Computed values

formula  symmetry  system  experimental value  functional  remark  result
Mn3SnAg2O8  Cmc2_1  -  -  DFT-r2SCAN  -  net spin moment 0.79 μB per atom
Ca3SbN  Pm-3m  -1% uniaxial deformation along [110]  -  GLLB-SC  -  computed minimum direct energy gap 1.555 eV
MoSeTe  P-3m1  -  -  PBE0@PBE  -  computed bandgap 1.52 eV
epsilon-triiron nitride  -  -  volume 10.58 Å³/atom (diffraction)  DFT-PBE  -  mean atomic volume 10.2 Å^3/atom
zinc metasilicate  Ibam  -  -  HSE03  -  computed bandgap 5.04 eV
PbGe2SiO8  C2  -0.5% uniaxial deformation along [100]  -  DFT-PBE  doubtful  reciprocal of the direction-averaged inverse hole effective mass 4.417 m_e
Sn2HfGeO8  Pmmm  -  -  DFT-PBEsol  doubtful  static k value 16.2
hafnium titanate  Pc  -  HfTiO4 (Pbcn): density 7.21 g/cm³  DFT-PBEsol  -  ρ_calc 7.487 g cm⁻³; mean NN distance 1.909 Å; lattice constant a 4.934 Å; cell parameter along the b axis 4.950 Å; lattice parameter c 5.311 Å; conventional-cell β 96.72 deg
Al2RhLi  Fm-3m  -  -  MS2  -  computed bandgap 0.00 eV
Sn3SiC2  P3m1  -2.4% (0001) biaxial strain  -  rVV10  -  N(E) within ~0.2 eV of E_F 0.261 states/eV per atom; strain energy E_s 15.36 meV/atom; direction-averaged in-plane stress σ_ip (positive for tension) -5.546 GPa
GaAl5P3As3  P3m1  +1% biaxial strain in the (0001) plane  -  DFT-PBEsol  -  lowest zone-center optical phonon frequency (negative if imaginary) 48.57 cm^-1; average high-frequency dielectric constant 9.435; isotropically averaged refractive index n(λ → ∞) 3.072
GeSb2S4  R3m  +1% uniaxial strain along [0001]  -  r²SCAN+rVV10  -  mean lateral strain ε_lat -0.148 %
thallium bismuth sulfide  R-3m  -  band gap 0.4 eV  GLLB-SC  -  computed bandgap 1.27 eV
sodium niobium oxide  R3m  -0.75% (0001) biaxial strain  unstrained NaNbO3 (Pbcm): smallest direct gap 4.45 eV (295 K, spectroscopic ellipsometry)  DFT-HSE06  -  computed minimum direct energy gap 4.803 eV
TaHfN2  P4/mmm  lattice fixed to that of HfWN2  -  PW91  -  N(E) within ~0.2 eV of E_F 0.376 states/eV per atom; mean carrier speed at the Fermi energy 9.572 10⁵ m/s
SnHfO4  Cmmm  -  -  DFT (LDA)  without LO-TO splitting  top zone-centre optical mode 785 cm^-1
TiMoN2  Cc  -  -  DFT-r2SCAN  -  N(E) within ~0.4 eV of E_F 0.379 states/eV per atom
GeTeO4  Cmmm  -  -  rSCAN  -  CBM effective mass 0.82 m_e
rhenium tetraboride  Immm  +0.75% (010) biaxial strain  -  DFT-PBE  -  mean atomic volume 8.5 Å^3/atom
cubic double perovskite Pb2CoTeO6  -  -  Pb2CoTeO6 (P21/c): ordered moment 2.43 μB (for Co, at 5 K, by neutron diffraction, on a powder)  revPBE  not the ground state  N(E) within ~0.2 eV of E_F 0.720 states/eV per atom; spin polarisation near the Fermi level -98.01 %; largest local spin magnetic moment μ_spin 2.541 Bohr magnetons
SnZnCdO4  Pmma  +1.5% uniaxial deformation along [001]  -  DFT-PBEsol  -  lattice constant a 6.132 Å; cell parameter along the b axis 3.253 Å; lattice parameter c 9.085 Å; ρ_calc 6.607 g cm⁻³; mean NN distance 2.037 Å; shortest Sn nearest-neighbour distance 1.990 Å
Hf2FeNaO6  Amm2  -  -  DFT-HSE06  not the ground state  computed bandgap 2.60 eV
SnS  Pnma  -  volume 24.54 Å³/atom (diffraction)  DFT-PBEsol  -  mean atomic volume 23.4 Å^3/atom
BST50  Pm  6 GPa  BaSrTi2O6 (alloy, Pm-3m): smallest direct gap 3.96 eV (film, optical transmittance)  GW (G0W0@PBE)  doubtful: the cell may not be fully relaxed  computed minimum direct energy gap 3.595 eV